As3B5GaP3 (#156)
functional: DFT (PBEsol)
elastic constant C33: 331.7 GPa
elastic constant C44: 83.06 GPa
Poisson's ratio (Hill average): 0.219
Vickers hardness (empirical estimate): 13.63 GPa
longitudinal speed of sound in a polycrystal: 7.512 km/s
transverse speed of sound in a polycrystal: 4.508 km/s

Se (#152)
functional: PBE+D3
elastic constant C33: 87.17 GPa
elastic constant C44: 25.86 GPa
Poisson's ratio (Hill average): 0.215
longitudinal speed of sound in a polycrystal: 2.736 km/s
transverse speed of sound in a polycrystal: 1.648 km/s
elastic Debye temperature: 183.5 K
expt.: Se (amorphous): Poisson's ratio 0.33, longitudinal speed of sound 1.84 km/s (ultrasonic), transverse speed of sound 0.96 km/s (290 K); Se (hexagonal, P3121): Debye temperature 145 K (300 K)

GaN
functional: DFT-LDA
elastic constant C33: 412.6 GPa
elastic constant C44: 96.34 GPa
Poisson's ratio (Hill average): 0.265
Vickers hardness (empirical estimate): 17.11 GPa
longitudinal speed of sound in a polycrystal: 7.521 km/s
transverse speed of sound in a polycrystal: 4.252 km/s
expt.: C33 398 GPa (wurtzite), C44 105 GPa (298 K), Poisson's ratio 0.255 (isotropic average of measured elastic constants), Vickers hardness 12 GPa, longitudinal speed of sound 7.8 km/s (from the single-crystal elastic constants), transverse speed of sound 4.444 km/s (single crystal, average of measured single-crystal elastic constants)

Ge2PbSi (#156)
functional: DFT-LDA
elastic constant C33: 143.0 GPa
elastic constant C44: 32.38 GPa

InN3Sc2 (#139)
functional: DFT (PBEsol)
elastic constant C33: 337.0 GPa
elastic constant C44: 137.3 GPa
Poisson's ratio (Hill average): 0.229
longitudinal speed of sound in a polycrystal: 8.015 km/s
transverse speed of sound in a polycrystal: 4.751 km/s
elastic Debye temperature: 690.3 K

Ni6PSn2 (#189)
functional: DFT (PBE)
elastic constant C33: 162.9 GPa
elastic constant C44: 48.24 GPa

wurtzite GaP (#186)
functional: DFT (PBE)
elastic constant C33: 173.8 GPa
elastic constant C44: 41.60 GPa
Poisson's ratio (Hill average): 0.227
Vickers hardness (empirical estimate): 7.631 GPa
longitudinal speed of sound in a polycrystal: 5.977 km/s
transverse speed of sound in a polycrystal: 3.551 km/s
expt.: GaP (F-43m): Poisson's ratio 0.305 (298 K), Knoop hardness 8.34 GPa, longitudinal speed of sound 6.32 km/s (298 K), transverse speed of sound 3.75 km/s

N3TiV2 (#139)
functional: DFT (PBEsol)
elastic constant C33: 593.3 GPa
elastic constant C44: 118.5 GPa
Poisson's ratio (Hill average): 0.275
longitudinal speed of sound in a polycrystal: 9.462 km/s
transverse speed of sound in a polycrystal: 5.269 km/s
elastic Debye temperature: 847.4 K

PtSeTe (#156)
functional: DFT-LDA
elastic constant C33: 74.53 GPa
elastic constant C44: 41.20 GPa

As3ClMgZr2 (#123)
functional: r2SCAN meta-GGA
elastic constant C33: 195.1 GPa
elastic constant C44: 32.37 GPa
Poisson's ratio (Hill average): 0.262
longitudinal speed of sound in a polycrystal: 5.500 km/s
transverse speed of sound in a polycrystal: 3.125 km/s
elastic Debye temperature: 368.1 K

HfN3Zr2 (#164)
functional: DFT (PBEsol)
elastic constant C33: 438.2 GPa
elastic constant C44: 204.9 GPa
Poisson's ratio (Hill average): 0.249
longitudinal speed of sound in a polycrystal: 7.180 km/s
transverse speed of sound in a polycrystal: 4.150 km/s
elastic Debye temperature: 604.7 K

BeO4Se (#82), at the lattice parameters of BeSO4
functional: DFT (PBEsol)
elastic constant C33: 79.90 GPa
elastic constant C44: 36.09 GPa
Poisson's ratio (Hill average): 0.233
longitudinal speed of sound in a polycrystal: 4.725 km/s
transverse speed of sound in a polycrystal: 2.788 km/s
elastic Debye temperature: 403.1 K

C (#148)
functional: non-SCC DFTB (tight binding)
elastic constant C33: 804.9 GPa
elastic constant C44: 390.7 GPa
Poisson's ratio (Hill average): 0.071
Vickers hardness (empirical estimate): 63.08 GPa
longitudinal speed of sound in a polycrystal: 16.16 km/s
transverse speed of sound in a polycrystal: 10.98 km/s
expt.: C (diamond, Fd-3m): Poisson's ratio 0.067, Knoop hardness 7000 kgf/mm², or 68.65 GPa (298 K), longitudinal speed of sound 17.5 km/s, transverse speed of sound 12300 m/s

GeSi5 (#156)
functional: r2SCAN meta-GGA
elastic constant C33: 201.4 GPa
elastic constant C44: 61.25 GPa
Poisson's ratio (Hill average): 0.210
Vickers hardness (empirical estimate): 10.20 GPa
longitudinal speed of sound in a polycrystal: 8.003 km/s
transverse speed of sound in a polycrystal: 4.850 km/s

AsBa2Br2Cs (#187)
functional: DFT (PBE)
elastic constant C33: 38.52 GPa
elastic constant C44: 9.06 GPa

MgSnN2 (P3m1), on the lattice of MgGeN2
functional: DFT (PBE)
elastic constant C33: 316.3 GPa
elastic constant C44: 29.83 GPa
Poisson's ratio (Hill average): 0.396
longitudinal speed of sound in a polycrystal: 7.014 km/s
transverse speed of sound in a polycrystal: 2.909 km/s
elastic Debye temperature: 424.1 K

Nb2SeTe3 (#156)
functional: PBE+D3(BJ)
elastic constant C33: 73.89 GPa
elastic constant C44: 5.08 GPa
Poisson's ratio (Hill average): 0.340

GeMg2O6Sn (#146)
functional: DFT (PBEsol)
elastic constant C33: 298.0 GPa
elastic constant C44: 100.3 GPa
hole mass (harmonic mean over directions): 2.056 m_e

InN3ScY (#156)
functional: DFT (PBE)
elastic constant C33: 325.2 GPa
elastic constant C44: 77.95 GPa
Poisson's ratio (Hill average): 0.264
longitudinal speed of sound in a polycrystal: 6.962 km/s
transverse speed of sound in a polycrystal: 3.945 km/s
elastic Debye temperature: 553.4 K

PtSe2 (P-3m1), on the lattice of PtS2
functional: vdW-DF-cx
elastic constant C33: 174.0 GPa
elastic constant C44: 107.8 GPa
Poisson's ratio (Hill average): 0.344
expt.: PtSe2 (layered, P-3m1): C33 31.8 GPa (film, low-frequency Raman and coherent phonon spectroscopy)

AsGaIn2P2 (#156)
functional: r2SCAN meta-GGA
elastic constant C33: 140.2 GPa
elastic constant C44: 33.23 GPa
Poisson's ratio (Hill average): 0.269
Vickers hardness (empirical estimate): 5.736 GPa
longitudinal speed of sound in a polycrystal: 4.962 km/s
transverse speed of sound in a polycrystal: 2.790 km/s

BaO2Sn (#99)
functional: DFT-LDA
elastic constant C33: 60.07 GPa
elastic constant C44: 46.46 GPa
Poisson's ratio (Hill average): 0.292

Al3NAs2 (I-4m2)
functional: PW91
elastic constant C33: 110.8 GPa
elastic constant C44: 55.53 GPa
Poisson's ratio (Hill average): 0.269
Vickers hardness (empirical estimate): 7.202 GPa
longitudinal speed of sound in a polycrystal: 6.413 km/s
transverse speed of sound in a polycrystal: 3.606 km/s

MoO6W (#123)
functional: r2SCAN meta-GGA
elastic constant C33: 631.0 GPa
elastic constant C44: 71.81 GPa
Poisson's ratio (Hill average): 0.273
longitudinal speed of sound in a polycrystal: 8.542 km/s
transverse speed of sound in a polycrystal: 4.776 km/s
elastic Debye temperature: 662.4 K

CdTe3Zn2 (#156)
functional: DFT-LDA
elastic constant C33: 93.81 GPa
elastic constant C44: 18.58 GPa
Poisson's ratio (Hill average): 0.316
longitudinal speed of sound in a polycrystal: 3.669 km/s
transverse speed of sound in a polycrystal: 1.903 km/s
elastic Debye temperature: 205.7 K

As2BGa (#115), at the lattice parameters of GaBP2
functional: r2SCAN meta-GGA
elastic constant C33: 280.2 GPa
elastic constant C44: 99.26 GPa
Poisson's ratio (Hill average): 0.291
longitudinal speed of sound in a polycrystal: 6.796 km/s
transverse speed of sound in a polycrystal: 3.690 km/s
elastic Debye temperature: 490.1 K

CrMoS4 (#187)
functional: r2SCAN+rVV10
elastic constant C33: 46.96 GPa
elastic constant C44: 15.27 GPa

CdMgO2 (#156)
functional: DFT (PBEsol)
elastic constant C33: 185.2 GPa
elastic constant C44: 25.01 GPa
Poisson's ratio (Hill average): 0.377
longitudinal speed of sound in a polycrystal: 5.390 km/s
transverse speed of sound in a polycrystal: 2.393 km/s
elastic Debye temperature: 333.9 K

MoS4W (#187)
functional: r2SCAN+rVV10
elastic constant C33: 48.57 GPa
elastic constant C44: 15.74 GPa
Poisson's ratio (Hill average): 0.216

AlBi2O6Sc (#146)
functional: DFT (PBE)
elastic constant C33: 155.3 GPa
elastic constant C44: 48.63 GPa
Poisson's ratio (Hill average): 0.335
longitudinal speed of sound in a polycrystal: 5.369 km/s
transverse speed of sound in a polycrystal: 2.675 km/s
elastic Debye temperature: 375.9 K

CdSeSnTe (#160)
functional: DFT-LDA
elastic constant C33: 76.46 GPa
elastic constant C44: 28.08 GPa
Poisson's ratio (Hill average): 0.324
longitudinal speed of sound in a polycrystal: 3.602 km/s
transverse speed of sound in a polycrystal: 1.840 km/s
elastic Debye temperature: 207.0 K

Cu2InO4Sc (#164)
functional: DFT (PBE)
elastic constant C33: 331.0 GPa
elastic constant C44: 19.29 GPa
Poisson's ratio (Hill average): 0.355
longitudinal speed of sound in a polycrystal: 5.853 km/s
transverse speed of sound in a polycrystal: 2.772 km/s
elastic Debye temperature: 388.3 K